Computed values

When AuTePSe [R3m] is calculated with PET-MAD-S 1.6 (machine-learned potential), the atomic volume is 26.7 Å³ per atom. Experimentally, unstrained MgGeO3 (C2/c) has a volume of 10.88 Å³/atom (293 K, diffraction). When MgGeO₃ [Pbca] (-0.75% biaxial strain in the (001) plane) is calculated with DFT (PBEsol), the atomic volume is 11.2 Å³ per atom. We ran DFT (PBEsol) on CrCo₃Te₄ [P-43m] and found that its atomic volume is 21.1 Å³ per atom. As measured, unstrained K2MnS2 (Ibam) has a volume of 27.06 Å³/atom (diffraction). When K₂MnS₂ [Ibam] (+0.75% uniaxial strain along [100]) is calculated with DFT (PBEsol), the atomic volume is 26.3 Å³ per atom. We ran PET-MAD-S 1.6 (machine-learned potential) on ordered In₀.₈Al₀.₂P₀.₆Sb₀.₂As₀.₂ [Cm] (P1 order with 67% unlike pairs) and found that its atomic volume is 26.8 Å³ per atom. We ran DFT (PBEsol) on Hf5MoCu2 [I4/mmm] and found that its atomic volume is 17.9 Å³ per atom. When Fe₄AlSi₃ [P4/mmm] (-2.4% biaxial strain in the (100) plane) is calculated with MS-PBEl, the atomic volume is 10.1 Å³ per atom. When CaAuZn₂Ge [I4mm] is calculated with hybrid DFT (HSE06), the atomic volume is 19.7 Å³ per atom. We ran PET-MAD-S 1.6 (machine-learned potential) on Ti₂GeAs₃ [P-4m2] and found that its atomic volume is 16.9 Å³ per atom. We ran revTPSS on Ge₃SeTe₂ [I4/mmm] and found that its atomic volume is 24.0 Å³ per atom. When Cu2ZnGeS2Te2 [C2] (-1.2% biaxial strain in the (001) plane) is calculated with PBEsol+D3(BJ), the atomic volume is 21.4 Å³ per atom. Measurements on V3B4 (Immm) at ambient pressure find a volume of 8.52 Å³/atom (diffraction). We ran PET-OMAD-S (machine-learned potential) on V₃B₄ [Immm] (at 2 GPa) and found that its atomic volume is 8.3 Å³ per atom. We ran SevenNet-0 (machine-learned potential) on Ta₂TiSi₂C₅ [P3m1] (at 10 GPa) and found that its atomic volume is 11.8 Å³ per atom. When ordered In₀.₂₅Ga₀.₇₅S [R3m] (at 2 GPa) is calculated with r2SCAN+D3(BJ), the atomic volume is 21.5 Å³ per atom. We ran N12 on NbP₂ [C2/m] (+3% biaxial strain in the (001) plane) and found that its atomic volume is 15.6 Å³ per atom. We ran DFT (r2SCAN) on In₃Ga₄P₃Sb₄ [R3m] (+0.75% uniaxial strain along [0001]) and found that its atomic volume is 27.7 Å³ per atom.